With MACE-MPA-0 (machine-learned potential), we obtain for body-centered cubic Rb a volume per atom of 88.4 Å³/atom. When it is measured, the volume is 87.10 Å³/atom (5 K, diffraction).

With r²SCAN+D3(BJ), we obtain for TaNbP2O10 [Amm2] (remark: without LO-TO splitting) a highest-frequency Γ mode without LO–TO splitting of 1109 cm-1.

With GGA-PBEsol, we obtain for ZnV2Ga4 [I4/mmm] a frequency of the lowest Γ-point optical mode (negative values denote imaginary frequencies) of -50.09 cm-1.

With HSE06+D3(BJ), we obtain for ZrP2O6F2 [P-3m1] (+3% (0001) biaxial strain, out-of-plane dimension fixed) a computed electronic band gap of 5.69 eV.

Calculations on TaRhSn [F-43m] with GGA-PBEsol yield a volume per atom of 19.1 Å³/atom.

With SevenNet-l3i5 (machine-learned potential), we obtain for Ti3In3Al2 [P-62m] a frequency of the lowest Γ-point optical mode (negative values denote imaginary frequencies) of 75.68 cm-1.

Calculations on Rh3Sn [I4/mmm] (under biaxial strain of -3% in the (100) plane) with HISS yield a N(E) within ~0.2 eV of EF of 0.599 states/eV per atom, a mean magnitude of the group velocity on the Fermi surface of 4.146 10⁵ m/s, a strain energy of 34.57 meV per atom and a mean in-plane stress (negative in compression) of -13.20 GPa.

With HSE, we obtain for Cs2Zn2AsP [C2/m] a formation enthalpy of -0.49 eV atom⁻¹.